DFT results

Formula & Symmetry & Case & Method & Remark & Result & experiment \\
\hline
orthorhombic IrCu & Cmmm, no. 65 & - & LAK & - & N(E) within ~0.2 eV of E_F 0.969 states/eV per atom; average v_F 4.258 10⁵ m/s & - \\
cubic CoPt & Pm-3m, no. 221 & 4 GPa & PBEsol & - & N(E) within ~0.2 eV of E_F 1.646 states/eV per atom; average v_F 2.360 10⁵ m/s; spin polarisation near the Fermi level -85.74 %; largest on-site spin moment 1.960 μB; enthalpy relative to the P-6m2 phase 141.2 meV atom⁻¹ & CoPt (CuAuI type, P4/mmm) at ambient pressure: ordered moment 1.6 μB (for Co, ordered) \\
hexagonal Na2NBr & P-6m2, no. 187 & - & r²SCAN & - & N(E) within ~0.2 eV of E_F 0.307 states/eV per atom & - \\
ZrAgZnC2 & I-4m2 & at 1.5 GPa & PBE & - & N(E) within ~0.2 eV of E_F 0.434 states/eV per atom & - \\
Li3WF6 & Fm-3m & - & PBEsol & - & N(E) within ~0.2 eV of E_F 1.559 states/eV per atom & - \\
HfNb3Si4 & Pm & - & WC & - & N(E) within ~0.2 eV of E_F 0.509 states/eV per atom & - \\
diamond-cubic germanium & - & - & WC & - & N(E) within ~0.2 eV of E_F 0.021 states/eV per atom & - \\
orthorhombic HfMoP2 & Imm2, no. 44 & -2.4% [001] uniaxial strain & PBEsol & doubtful & N(E) within ~0.2 eV of E_F 0.180 states/eV per atom & - \\
Ba2CoMoO6 & P4/mmm & - & PW91 & - & N(E) within ~0.2 eV of E_F 0.366 states/eV per atom; spin polarisation near the Fermi level -61.75 %; largest on-site spin moment 2.386 μB & Ba2CoMoO6 (Fm-3m): ordered moment 2 μB (for Co, 4 K, neutron diffraction) \\
orthorhombic TiTaGe2Si2 & F222, no. 22 & +1.5% shear, axes [010] and [001] & r²SCAN & - & N(E) within ~0.2 eV of E_F 0.270 states/eV per atom; total energy per atom referenced to zero strain 0.992 meV atom⁻¹; shear stress component 1.399 GPa & - \\
tetragonal CoNi2Si6 & I4/mmm, no. 139 & - & PBEsol & - & N(E) within ~0.2 eV of E_F 0.168 states/eV per atom & - \\
monoclinic Ir2PtNiGe4 & Pm, no. 6 & - & WC & - & N(E) within ~0.2 eV of E_F 0.198 states/eV per atom & - \\